Computed values

HSE06 hybrid DFT predicts that K2SiO3 (Cmcm, no. 63) has a volume of 16.8 Å³ per atom. When K2SiO3 (P21/c) is measured, the volume is 16.80 Å³/atom (diffraction).
r2SCAN meta-GGA gives Na2ThN2 (P-3m1) a volume of 15.8 Å³ per atom.
r2SCAN meta-GGA predicts that CsAuO2 (C2/c) has a volume of 25.0 Å³ per atom.
r²SCAN+U+rVV10 predicts that α-Mn3O4 has a volume of 11.2 Å³ per atom. Experimentally, it has a volume of 11.22 Å³/atom (diffraction).
r²SCAN+U predicts that TiF3 (C2/c, no. 15) has a volume of 13.9 Å³ per atom. In experiments on TiF3 (R-3c), the volume is 14.53 Å³/atom (diffraction).
r²SCAN+rVV10 predicts that NaAuI2 (P-42m, no. 111) has a volume of 37.6 Å³ per atom.
r2SCAN meta-GGA predicts that La2Co3 (P-3m1, no. 164) has a volume of 23.4 Å³ per atom. When La2Co3 (Cmce) is measured, the volume is 19.59 Å³/atom (diffraction).
r²SCAN+rVV10 gives Na2Sb3F11 (C2/m, no. 12) a volume of 16.6 Å³ per atom.
r2SCAN meta-GGA predicts that B2O3 (Cc) has a volume of 7.2 Å³ per atom. In the lab, B2O3 (P3121) shows a volume of 9.05 Å³/atom (diffraction).
r²SCAN+rVV10 gives LaAcAg2Sb4 (Cm) a volume of 27.4 Å³ per atom.
r²SCAN+U predicts that RbFeCl3 (C2/c, no. 15) has a volume of 26.3 Å³ per atom.
r²SCAN+rVV10 predicts that K3As7 (P-3, no. 147) has a volume of 33.6 Å³ per atom.